Computed values

## SnGeO2 (P4/nmm), biaxially strained by +0.75% in the (001) plane
rev-vdW-DF2 results
a-axis lattice constant: 3.757 angstrom
length of lattice vector c: 9.183 angstrom
theoretical density: 5.721 g/cm3
average nearest-neighbor distance: 2.172 angstrom
shortest O–neighbor distance in the first coordination shell: 2.118 angstrom
longest O–X distance (X = first-shell neighbor): 2.225 angstrom

## In2GaBN4 (Pm)
DFT (PBEsol) results
mean atomic volume: 11.6 Å3/atom

## GaAlSb2 (Pmc21)
MS2 results
directionally averaged hole effective mass (harmonic mean): 0.148 m₀

## FeCo2Au4 (R-3m)
PET-OMat-S (machine-learned potential) results
enthalpy of formation: 0.25 eV/atom

## Sn3GeO8 (Cm)
DFT (r2SCAN) results
remark: doubtful: it includes the strain energy of another functional's geometry
enthalpy of formation: -1.71 eV/atom

## wurtzite gallium nitride, biaxially strained by +3.6% in the (11-20) plane
HSE06@PBE results
calculated Eg: 2.48 eV
experiment: unstrained GaN (wurtzite, P63mc): band gap = 3.5 eV (300 K)

## SnTeClI (Cm)
DFT (r2SCAN) results
calculated Eg: 0.00 eV

## AlB2N3 (P3m1), at a pressure of 3 GPa
rev-vdW-DF2 results
mean atomic volume: 8.0 Å3/atom

## PtSi3P2 (P1)
DFT (r2SCAN) results
enthalpy of formation: -0.46 eV/atom

## InGaAlSb3 (P3m1)
DFT (PBEsol) results
remark: without LO-TO splitting
highest-frequency Γ mode without LO–TO splitting: 313 cm^-1

## LiPd2FeO4 (C2/m)
DFT (LDA) results
magnetic moment: 0.28 μ_B/atom

## CdI2-type silicon disulfide
PBE+D3 results
mean atomic volume: 18.3 Å3/atom
experiment: SiS2 (I-42d): volume = 21.34 Å³/atom (diffraction)

## In2PI (P-6m2), at a pressure of 1 GPa
rev-vdW-DF2 results
volumetric change: -6.716 %

## Cu2GaAlO4 (Pnnm)
HSEsol results
calculated Eg: 2.98 eV
experiment: CuAl0.5Ga0.5O2 (alloy, R-3m): band gap = 2.84 eV (optical absorption)

## GeSi2N4 (Pm), biaxially strained by -2.4% in the (001) plane
PET-OMat-S (machine-learned potential) results
ΔE vs. the undeformed cell: 16.63 meV per atom
mean in-plane stress σ∥ (positive = tensile): -10.04 GPa

## ZrTiSiGe (Pmmm)
DFT (PBE) results
density of states N(E) averaged over approximately EF ± 0.2 eV: 0.544 states/eV per atom
average Fermi velocity: 3.533 10⁵ m/s